Simulation summary

Calculations on ordered Mg0.75Hg0.25Te (P-43m) with r2SCAN and r2SCAN+rVV10 (remark: signs depend on the cell's orientation) yield an ions' part of the Pockels coefficient (r41) of -2.73 pm/V.
Calculations on BaAu2SnSe4 (I222) with r2SCAN and r2SCAN+rVV10 yield a refractive indices for light polarised (along a) of 2.941, a refractive indices for light polarised (along b) of 2.720 and a refractive indices for light polarised (along c) of 2.507.
With r2SCAN meta-GGA, we obtain for Nd2O2(CN2) (P-3m1) (at 300 K) a frequency below which heat is carried in 100 nm grains (50%) of 90 cm-1 and a frequency below which heat is carried in 100 nm grains (90%) of 175 cm-1.
Calculations on AgRu(SO4)2 (C2/m) with r2SCAN and HSE06 yield a highest polar longitudinal frequency of 1282 cm-1.
With r2SCAN+rVV10, we obtain for CaBr2·6H2O (P321) an isochoric specific heat at 298 K of 0.966 J/(g K).
With r2SCAN meta-GGA, we obtain for CuMg2AlSe4 (I-42m) (at 600 K) a lattice thermal conductivity within one 100 nm grain (a) of 1.7 W/(m K), a lattice thermal conductivity within one 100 nm grain (b) of 1.7 W/(m K) and a lattice thermal conductivity within one 100 nm grain (c) of 1.6 W/(m K).
Calculations on beta-bismuth tetratitanate with r2SCAN meta-GGA (remark: has imaginary modes; without LO-TO splitting) yield a highest zone-center phonon frequency of 897 cm⁻¹.
Calculations on Tl2CdGeTe4 (I-42m) with r2SCAN+rVV10 yield an isochoric specific heat at 298 K of 0.177 J/(g K).
Calculations on Y4Te3S4 (C2/m) with r2SCAN+SOC yield a undoped Seebeck coefficient with scattering by density of states (900 K) of -848 μV/K.
With r2SCAN+U, we obtain for MgTiW(PO4)3 (Cc) a vibrational free energy (50 K) of 91 meV/atom, a vibrational free energy (100 K) of 90 meV/atom, a vibrational free energy (200 K) of 82 meV/atom, a vibrational free energy (298 K) of 69 meV/atom, a vibrational free energy (600 K) of -5 meV/atom and a vibrational free energy (1000 K) of -153 meV/atom.
Calculations on Cu2BeSiTe4 (I-42m) with r2SCAN+rVV10 yield a rms displacement at 298 K (Te, c) of 0.092 Å and a rms displacement at 298 K (Te, perpendicular to c) of 0.096 Å.
With HSE06 hybrid DFT, we obtain for Cu3Ga2(SeO3)6 (P2_1/c) an electronic permittivity of 3.55, a refractive index of 1.89, a birefringence of 0.088, a reflectance below the gap of 0.094 and an electronic polarisability of 41.8 Å³ per formula unit.
With HSE06+SOC, we obtain for valence-band holes in BaMgH4 (Cmcm) a highest power factor over relaxation time (300 K) of 3.0 ×10¹⁰ W/(m K² s), a highest power factor over relaxation time (600 K) of 8.3 ×10¹⁰ W/(m K² s) and a highest power factor over relaxation time (900 K) of 15 ×10¹⁰ W/(m K² s).
With r2SCAN+U+rVV10, we obtain for Mn3PdO8 (R-3m) (300 K) a lattice thermal conductivity (a) of 120 W/(m K), a lattice thermal conductivity (b) of 120 W/(m K) and a lattice thermal conductivity (c) of 5.3 W/(m K).
With r2SCAN+U, we obtain for β-cobalt tetraborate (600 K) a lattice thermal conductivity within one 100 nm grain (a) of 7.0 W/(m K), a lattice thermal conductivity within one 100 nm grain (b) of 6.8 W/(m K) and a lattice thermal conductivity within one 100 nm grain (c) of 8.5 W/(m K).
When VO2 (C2/m) is measured, the bulk modulus is 129.1 GPa (nanostructure, X-ray diffraction in a diamond anvil cell). Calculations on B-phase vanadium(IV) oxide with r2SCAN+U yield a highest mode slope of 0.7 cm-1/GPa, a highest mode Gruneisen parameter of 0.13, a least Gruneisen parameter of modes from 50 cm-1 of -0.62 and a bulk modulus of 174 GPa.